Computed values

Q: What does r2SCAN meta-GGA give for InCuSb (P4/nmm)?
A: The cell volume per atom is 22.2 Å³/atom.

Q: What does r²SCAN+rVV10 give for 1T-niobium disulfide?
A: The cell volume per atom is 19.5 Å³/atom.

Task: estimate the SevenNet-0 (machine-learned potential) result for TiRu2 (Fd-3m).
Answer: cell volume per atom 15.3 Å³/atom

Task: estimate the AM05 result for AlIr₂TiY (I-4m2).
Answer: cell volume per atom 18.0 Å³/atom

Task: estimate the DFT-LDA result for HgZn4Se4Te (Imm2).
Answer: cell volume per atom 24.1 Å³/atom

Task: estimate the DFT (PBEsol) result for rhodium aluminide (P2₁3).
Answer: cell volume per atom 13.6 Å³/atom

Q: What does r2SCAN meta-GGA give for cadmium sulfide (R3m) ((0001) plane strained biaxially by +0.75%)?
A: The cell volume per atom is 25.6 Å³/atom.
In experiments on unstrained CdS (F-43m), the volume is 24.81 Å³/atom (diffraction).

Task: estimate the PET-OMAD-S (machine-learned potential) result for CaBa₂B₂O₆ (R-3m).
Answer: cell volume per atom 13.6 Å³/atom
Experimentally, CaBa2B2O6 (C2/m) has a volume of 13.76 Å³/atom (diffraction).

Task: estimate the DFT (PBEsol) result for Zn5S4Te (R3m) (at 3 GPa).
Answer: cell volume per atom 20.0 Å³/atom

Task: estimate the r²SCAN+SOC result for cesium tetrafluoroaluminate (P4/mmm).
Answer: cell volume per atom 15.0 Å³/atom
Measurements on CsAlF4 (P-62m) find a volume of 16.12 Å³/atom (diffraction).

Q: What does PET-OMat-S (machine-learned potential) give for Mg5SSe4 (Immm)?
A: The cell volume per atom is 20.3 Å³/atom.

Q: What does r²SCAN+rVV10 give for Ni₃CoMn (Cm)?
A: The cell volume per atom is 11.1 Å³/atom.